1. C1 N2 Nb2 Ti1 (I4mm), -1.6% axial strain in the [001] direction: DFT (PBE) electronic DOS in a window of about ±0.2 eV centered on the Fermi energy 0.405 states/eV per atom, ΔE vs. the undeformed cell 5.144 meV per atom, stress along the uniaxial loading direction (positive for tension) -9.866 GPa
2. Al4P2AsSb (Pmm2), at 8 GPa: GFN1-xTB (tight binding) wavenumber of the lowest-lying optical phonon at the Brillouin zone centre (negative if imaginary) -55.81 cm^-1
3. Hf1 S2 Se2 Zr1 (Pm): PBE+D3(BJ) calculated E$_{gap}$ 0.4 eV
4. BiSbTe3 (C2): PET-MAD-S 1.6 (machine-learned potential) (remark: doubtful: it relaxed to a cell whose proportions differ from the given one's by over 8%; without LO-TO splitting) highest Γ-point phonon frequency 167 cm^-1 [experiment: BiSbTe3 (alloy, R-3m): highest zone-centre phonon = 155.5 cm⁻¹ (Raman)]
5. Bi5 Sb3 (R3m), +1.6% axial strain in the [11$\bar{2}$0] direction: r2SCAN+D4 calculated E$_{gap}$ 0.0 eV
6. Ge2 Sc2 Te5 (P$\bar{3}$m1), ordering with P$\bar{3}$m1 symmetry, 14% of pairs unlike: rev-vdW-DF2 crystallographic density D$_x$ 5.635 g cm⁻³, mean NN distance 2.843 Å, a 4.100 Å, length of lattice vector c 35.35 Å
7. BaCoSO (Cmcm), +2.25% uniaxial strain along [010], other dimensions held: WC electronic DOS in a window of about ±0.2 eV centered on the Fermi energy 0.606 states/eV per atom, spin polarization near the Fermi level -63.66 %, maximum atom-resolved spin moment 2.315 μ_B [experiment: unstrained BaCoSO (orthorhombic, BaZnSO type, Cmcm): ordered moment = 3.017 μB (single crystal, for Co, 100 K, neutron Laue diffraction refinement)]
8. O6 Pb2 Sn1 Ti1 (P4mm): DFT (PBE) (remark: doubtful: it includes the strain energy of another functional's geometry) relative total energy (Pmm2 phase taken as zero) -10.71 meV per atom
9. TiRuO3 (R3c), -2% biaxial strain in the (0001) plane: MACE-MPA-0 (machine-learned potential) ΔE vs. the undeformed cell 4.649 meV per atom, average of the two in-plane principal stresses (tension taken as positive) -3.632 GPa
10. CuAu-ordered InGaSb$_2$, [100]–[001] shear strain: +5.4%: MACE-MPA-0 (machine-learned potential) (remark: without LO-TO splitting) highest Γ-point phonon frequency 196 cm^-1
11. alpha-quartz SiO$_2$: DFT (PBE) calculated E$_{gap}$ 5.6 eV [experiment: band gap = 8.6 eV (XPS valence edge plus core-level electron energy loss onset)]
12. GeSSe (P3m1): DFT-LDA bulk modulus K 44 GPa
13. Nb1 O2 (I4$_1$/amd): DFT (PBE) a 4.033 Å, length of lattice vector c 8.863 Å, crystallographic density D$_x$ 5.755 g cm⁻³, mean NN distance 2.017 Å [experiment: Nb1 O2 (I41/a): density = 5.9 g/cm³ (single crystal, 293 K)]
14. Co4SnP8 (I41/a): DFT (PBE) ΔE$_f$ -0.1 eV atom⁻¹
15. wurtzite ZnSe, -0.8% axial strain in the [0001] direction: MACE-MPA-0 (machine-learned potential) ΔE vs. the undeformed cell 0.460 meV per atom, stress along the uniaxial loading direction (positive for tension) -0.775 GPa
16. N4 Nb1 O4 Ta3 (Cm), +2% (001) biaxial strain: HSE06@PBE calculated minimum vertical band gap 3.510 eV
17. Au1 In1 P2 (P$\bar{4}$m2): PET-OMat-S (machine-learned potential) mean atomic volume 23 Å³ per atom
18. KFe2BiAs (I4mm), +2.25% biaxial strain in the (100) plane: WC net spin moment 0.8 Bohr magnetons per atom
19. C1 Mo1 N2 Nb2 (P$\bar{6}$m2): DFT (PBEsol) (remark: doubtful) intraband plasma frequency ω$_p$ (E ∥ c) 1.293 eV
20. Mg2 O5 Zn3 (Imm2), -1.5% (010) biaxial strain: DFT (PBEsol) average electron effective mass 0.24 mₑ
21. F3 In1 (Pm$\bar{3}$m): GW (G0W0@PBE) calculated E$_{gap}$ 7.3 eV [experiment: F3 In1 (R-3c): band gap = 8.2 eV]
22. K2 O6 Sb1 Ta1 (Fm$\bar{3}$m): r2SCAN meta-GGA (remark: doubtful) orientationally averaged effective hole mass (harmonic average) 1.350 mₑ
23. ScSn2TaO6 (Pmm2): SevenNet-l3i5 (machine-learned potential) wavenumber of the lowest-lying optical phonon at the Brillouin zone centre (negative if imaginary) -130.8 cm^-1
24. Fe1 Mn1 Ni6 (Fm$\bar{3}$m): DFT (PBE) mean atomic volume 11 Å³ per atom